With PBEsol, we obtain for ordered Ba0.5Sr0.5F2 [R-3m, No. 166] (remark: doubtful: it includes the strain energy of another functional's geometry) a formation enthalpy of -3.90 eV per atom.

Calculations on NbSiC2 [P3m1, No. 156] with PBE yield a formation enthalpy of 0.10 eV per atom.

With MACE-MPA-0 (machine-learned potential), we obtain for ZnMg2 [C2/m, No. 12] a formation enthalpy of -0.04 eV per atom.

Calculations on HfAgRbTe3 [P21/m, No. 11] with PBEsol yield a formation enthalpy of -0.75 eV per atom.

Calculations on Ga2In5Al3As10 [Pm, No. 6] with r2SCAN yield a formation enthalpy of -0.45 eV per atom.

Calculations on β-aluminium hydride with PBE+D3 yield a formation enthalpy of -0.02 eV per atom. As measured, AlH3 (Fd-3m) has a formation enthalpy of -8.001 kJ/mol (powder, DSC).

Calculations on In2Ga6As6BiP [Imm2, No. 44] with PBEsol yield a formation enthalpy of -0.20 eV per atom.

With LDA, we obtain for AlIn2Sc3N6 [P2/m, No. 10] (remark: doubtful: it includes the strain energy of another functional's geometry) a formation enthalpy of -1.37 eV per atom.

With MACE-MPA-0 (machine-learned potential), we obtain for Al2O3 (aluminium oxide) [Pnnm, No. 58] a formation enthalpy of -3.10 eV per atom. In the lab, Al2O3 (α, R-3c) shows a formation enthalpy of -3.472 eV/atom (298 K).

Calculations on 1T-titanium(IV) selenide with PBE+D3(BJ) yield a formation enthalpy of -1.13 eV per atom.

Calculations on CuLa3GeSe7 [P63, No. 173] with SCAN (remark: doubtful: it includes the strain energy of another functional's geometry) yield a formation enthalpy of -1.60 eV per atom.

Calculations on InAlLi2Se4 [I-4, No. 82] with PBE yield a formation enthalpy of -1.00 eV per atom.